{"formula": "Cs₂RbYCl₆", "sg": "Fm3̄m", "xc": "DFT-r2SCAN", "net spin moment [μB per atom]": 0.0}
{"formula": "GdCd₅", "sg": "Cmmm", "xc": "DFT-r2SCAN", "B0 [GPa]": 58}
{"formula": "Hg₈Cd₃WTe₁₂ (101̄) surface", "sg": "P1", "xc": "r²SCAN+rVV10", "remark": "perhaps lowered by a distortion", "surface formation energy [J/m²]": 0.3}
{"formula": "HfMnSb2", "sg": "P-3m1", "xc": "DFT-PBEsol", "shear modulus G [GPa]": 46, "elastic modulus (E) [GPa]": 115}
{"formula": "NdHfIr", "sg": "P4/nmm", "xc": "DFT-r2SCAN", "heat of formation [eV per atom]": -0.8}
{"formula": "InSbSe₃", "sg": "Pnma", "case": "indium-site manganese (MnIn)", "xc": "the study of a defect in HSE06 (with r²SCAN's lattice and size correction)", "donor level below the CBM (HSE06) [eV]": 1.37, "EA − E_VBM of the defect (HSE06) [eV]": 0.70, "HSE06-calculated depth ΔE of the deepest defect level from the closer of Ec and Ev [eV]": 0.70}
{"formula": "spinel HgCr₂O₄", "case": "neutral chromium-site vacancy (VCr), Cr-rich", "xc": "DFT-r2SCAN", "defect formation enthalpy ΔHf [eV]": 5.6}
{"formula": "HfBe₂ (101̄2) surface", "sg": "P6/mmm", "xc": "DFT-r2SCAN", "surface formation energy [J/m²]": 2.5}
{"formula": "CaPbCl₄ (100) surface", "sg": "C2/m", "xc": "r²SCAN+rVV10", "ionisation energy [eV]": 7.6}
{"formula": "Mn₂Fe₃Al₄ (110) surface", "sg": "C2/m", "xc": "DFT-r2SCAN", "vacuum work function [eV]": 4.7}
{"formula": "HoTaO4", "sg": "P2/c", "case": "(010) surface", "xc": "RPBE", "DFT (RPBE) adsorption energy for H* [eV]": 1.70}
{"formula": "Ba₂₄Cr₇TeO₄₈", "sg": "Cm", "xc": "DFT-r2SCAN", "volume [A^3/atom]": 20}
{"formula": "Li₆ZnO₄", "sg": "P4₂/nmc", "xc": "r²SCAN+rVV10", "ρ [g/cm³]": 2.94, "energy relative to competing phases [meV per atom]": -9, "energy of cohesion [eV per atom]": 4.04}
{"formula": "Ag8Os(BC2N2)(BC4N4)7(CN)N", "sg": "P1", "xc": "DFT-r2SCAN", "heat of formation [eV per atom]": 0.3}
{"formula": "MgPd₅Bi", "sg": "P4/mmm", "xc": "DFT-r2SCAN", "heat of formation [eV per atom]": -0.4}
{"formula": "MgZnSe2", "sg": "P-4m2", "xc": "r²SCAN+rVV10", "ρ [g/cm³]": 4.25, "energy relative to competing phases [meV per atom]": 27, "energy of cohesion [eV per atom]": 3.34}
{"formula": "ordered Ga₀.₇₅Al₀.₂₅N", "sg": "Pm", "case": "aluminum-site sodium (NaAl)", "xc": "r²SCAN, against HSE06's band edges", "distance of the deepest charge transition level from the closer band edge [eV]": 1.65}
{"formula": "Sc₄TeS₂", "sg": "Pnma", "case": "no spin", "xc": "DFT-r2SCAN", "heat of formation [eV per atom]": -1.6}
{"formula": "Sc₅Ru", "sg": "C2/m", "xc": "r²SCAN+rVV10", "B0 [GPa]": 69}
{"formula": "TiTa₄S₁₀", "sg": "R3m", "xc": "DFT-r2SCAN", "shear modulus G [GPa]": 23, "elastic modulus (E) [GPa]": 58}
{"formula": "AlB2-type ZrB₂", "case": "interstitial magnesium atom (Mgᵢ)", "xc": "DFT-r2SCAN", "remark": "with one B atom pushed out of its site", "voltage on addition of one Mg atom [V]": -5.03, "effective volume of one added magnesium atom [Å^3]": 25.6}
{"formula": "Bi₃₁OsO₃₂Se₁₆ (001) surface", "sg": "P4mm", "xc": "DFT-r2SCAN", "surface formation energy [J/m²]": 0.3}
{"formula": "alpha-PbO2-type GeO₂", "sg": "Pbcn", "xc": "r²SCAN+rVV10", "B0 [GPa]": 269, "observed": "bulk modulus = 256 GPa (powder, diamond-anvil X-ray diffraction)"}
{"formula": "Sr₂Pt₂Sn", "sg": "C2/c", "xc": "DFT-r2SCAN", "volume [A^3/atom]": 25}